DFT results

## LaAu$_4$Sn intermetallic [F-43m]
PET-OMat-S (machine-learned potential) results
volume: 22.0 Å³/atom

## zirconium hafnium aluminum nitride (Zr$_4$HfAlN$_6$) [C2/m]
GGA-PBEsol results
volume: 12.5 Å³/atom

## RuTi3Ni4Ge4 [P3m1]
GGA-PBEsol results
volume: 13.3 Å³/atom

## Ir$_2$Pt$_3$ intermetallic [R-3m]
r2SCAN meta-GGA results
volume: 14.9 Å³/atom

## magnesium lead sulfide (Mg$_3$Pb$_4$S$_7$) [R-3m]
PET-MAD-S 1.6 (machine-learned potential) results
volume: 22.7 Å³/atom

## magnesium tin hydride (MgSnH$_6$) [R-3]
r2SCAN meta-GGA results
volume: 10.8 Å³/atom

## WMo$_2$S$_2$Te$_4$ [P3m1]
r2SCAN+D3(BJ) results
volume: 23.3 Å³/atom

## hafnium aluminum niobium nitride (Hf$_2$Al$_2$NbN$_5$) [R-3m]
r2SCAN meta-GGA results
volume: 10.2 Å³/atom

## ZrCo$_2$Zn intermetallic [Fm-3m]
OFR2 results
volume: 13.2 Å³/atom

## silver tin indium telluride (AgSn$_2$InTe$_4$) [P2/m], under biaxial strain of -1.5% in the (100) plane
r2SCAN meta-GGA results
volume: 29.1 Å³/atom

## Ga$_5$Sb$_3$S [P6$_3$/mcm]
PET-OMAD-S (machine-learned potential) results
volume: 21.6 Å³/atom

## iridium antimonide (IrSb) [Fm-3m]
r2SCAN+SOC results
volume: 19.9 Å³/atom

## TaCo4Al5 [P4/mmm]
MACE-MPA-0 (machine-learned potential) results
volume: 12.6 Å³/atom

## Ag4Cl2IBr [Fmm2]
GFN1-xTB (tight binding) results
volume: 30.7 Å³/atom

## KNiSbBr$_2$Cl$_4$ [C2]
r2SCAN+rVV10 results
volume: 29.0 Å³/atom

## Ca$_2$YPt$_2$PdGa$_3$ [Amm2], under 3 GPa
rVV10 results
volume: 19.9 Å³/atom

## Sn$_3$S$_2$Se$_2$Te$_2$ [P3m1]
r2SCAN+D3(BJ) results
remark: doubtful
volume: 27.2 Å³/atom

## C12H8AgN5O3 [C2], at p = 4 GPa
rVV10 results
volume: 9.3 Å³/atom
measured: C12H8AgN5O3 (C2) at ambient pressure: volume 11.46 Å³/atom (293 K, diffraction)

## barium strontium tin oxide (Ba$_2$SrSn$_2$O$_7$) [I4/mmm], under 15 GPa
SevenNet-l3i5 (machine-learned potential) results
volume: 14.2 Å³/atom

## magnesium zinc selenide (MgZnSe$_2$) [R3m]
HSE06 hybrid DFT results
volume: 24.7 Å³/atom

## VRuCoAl intermetallic [P4mm]
r2SCAN meta-GGA results
volume: 12.6 Å³/atom

## Cd$_4$MgHgSe$_4$Te$_2$ [Pmm2], under 4.5 GPa
r2SCAN meta-GGA results
volume: 28.2 Å³/atom

## Ba3In2O6 [I4/mmm], -0.8% biaxial strain in the (001) plane
GGA-PBEsol results
volume: 16.9 Å³/atom
measured: unstrained Ba3In2O6 (I4/mmm): volume 17.29 Å³/atom (diffraction)

## potassium sulfide (KS$_3$) [C2]
DFT-LDA results
volume: 25.8 Å³/atom